DFT results

Mg3ZrAu4 [Im-3m] by PET-OMat-S (machine-learned potential) → formation energy -0.53 eV/atom
trigonal NbPtS6Sn [P3m1, No. 156] by r2SCAN-L (remark: doubtful: it includes the strain energy of another functional's geometry) → formation energy -0.68 eV/atom
tetragonal CHfN2Nb2 [I4mm, No. 107] by GGA-PBEsol → formation energy -1.25 eV/atom
Li2RbPSe2S2 [Fmm2] by PET-OMat-S (machine-learned potential) → formation energy -0.89 eV/atom
trigonal Ga2Mg2S5 [P-3m1, No. 164] by DFT-LDA → formation energy -1.19 eV/atom
tetragonal Al2CuLaZn [I-4m2, No. 119] by r2SCAN+D4 → formation energy -0.40 eV/atom
hexagonal AlCuNiTi [P63mc, No. 186] by r2SCAN+rVV10 → formation energy -0.44 eV/atom
hexagonal AsHf4O2Te [P-6m2, No. 187] by BEEF-vdW → formation energy -1.28 eV/atom
rhombohedral C3MoNbZr2 [R3m, No. 160] by GGA-PBEsol → formation energy -0.56 eV/atom
rhombohedral Ge2NiPtTi2 [R3m, No. 160] by MACE-MPA-0 (machine-learned potential) → formation energy -0.72 eV/atom
hexagonal vanadium diboride by TPSS → formation energy -0.78 eV/atom; vs observed: formation enthalpy -203.7 kJ/mol (298 K, phase equilibria)
tetragonal Au5ScSi [P4/mmm, No. 123] by r2SCAN+SOC → formation energy -0.34 eV/atom
hexagonal BN (boron nitride) [P63/mmc, No. 194], started as NiAs type by rev-vdW-DF2 → formation energy 0.41 eV/atom; vs observed: BN (phase not stated): formation enthalpy -60.7 kcal/mol (powder, 298 K, combustion calorimetry)
rhombohedral Cl6CsInTl2 [R3, No. 146] by DFT-LDA → formation energy -1.41 eV/atom
monoclinic Cd2HgIn3S3Sb3 [Cm, No. 8] by PET-OMAD-S+D3(BJ) (machine-learned potential) → formation energy -0.22 eV/atom
GeGaSbSe [P3m1] by HSE06+D3(BJ) → formation energy -0.24 eV/atom
Sc2RuCo [Fm-3m] by MS2 → formation energy -0.47 eV/atom
SrCaZn2Si2 [P-3m1] by MACE-MPA-0 (machine-learned potential) → formation energy -0.44 eV/atom
orthorhombic NiPtSi2 [Pmn21, No. 31] by MACE-MPA-0 (machine-learned potential) → formation energy -0.58 eV/atom
monoclinic ordered SrS0.8Se0.2 [C2/m, No. 12] by SevenNet-0 (machine-learned potential) → formation energy -2.13 eV/atom
LiCuSi4P6 [Cm] by HSE → formation energy -0.31 eV/atom
tetragonal AlAuTe2 [I-42d, No. 122] by GGA-PBEsol → formation energy -0.23 eV/atom
orthorhombic BaMg3O4 [Cmmm, No. 65] by HSE → formation energy -2.37 eV/atom
orthorhombic ordered Sn0.1Si0.9 [Imm2, No. 44] by PET-OMAD-S (machine-learned potential) → formation energy 0.05 eV/atom